## caesium hexafluorobromate [R$\bar{3}$m]
PBEsol results
remark: doubtful: two programs disagree under PBEsol
volume per atom: 18.8 Å3/atom
experimental value: CsBrF6 (R-3): volume 17.48 Å³/atom (diffraction)

## carbon diselenide [Pa$\bar{3}$]
SG4 results
remark: doubtful: it includes the strain energy of another functional's geometry
formation energy per atom: 0.80 eV atom⁻¹